Calculated properties

GeSi3 in P3m1, -3% biaxial strain in the (0001) plane, other dimensions held | HSE06@PBE | theoretical E_g^dir: 1.738 eV
rutile germanium dioxide, relaxed from the Pnnm structure | r2SCAN | theoretical E_g^dir: 2.196 eV [measured: optical gap = 5.35 eV (rutile, direct-allowed transition)]
vacancy-ordered double perovskite cesium tellurium iodide, +2.4% biaxial strain parallel to (001) | PBEsol | theoretical E_g^dir: 1.493 eV
NaYSe2 in R-3m, rhombohedral, -0.8% biaxial strain parallel to (0001) | PBEsol | theoretical E_g^dir: 2.598 eV
beta-cristobalite silica in I-42d, tetragonal | r2SCAN+D3(BJ) | theoretical E_g^dir: 6.583 eV [measured: SiO2 (P42/mnm): optical gap = 8.75 eV (single crystal, 290 K, optical absorption threshold)]
B1 lead selenide | HSEsol | theoretical E_g^dir: 0.629 eV [measured: smallest direct gap = 0.29 eV (rocksalt, 300 K)]
PdZnF6 in R-3 | HSE06@PBE | theoretical E_g^dir: 3.809 eV
alpha-cesium chloride | PBE | theoretical E_g^dir: 5.025 eV [measured: band gap = 8.3 eV]